DFT results

We ran r2SCAN on ordered Sn<sub>1.5</sub>Si<sub>0.5</sub>C (space group P3m1) (under an applied pressure of 3 GPa) and found that its average volume per atom is 18.2 Å3/atom.
When rock-salt PbSe (space group Fm-3m) is calculated with PET-OMAD-S (machine-learned potential), the average volume per atom is 28.4 Å3/atom. When it is measured, the volume is 28.67 Å³/atom (298 K, diffraction).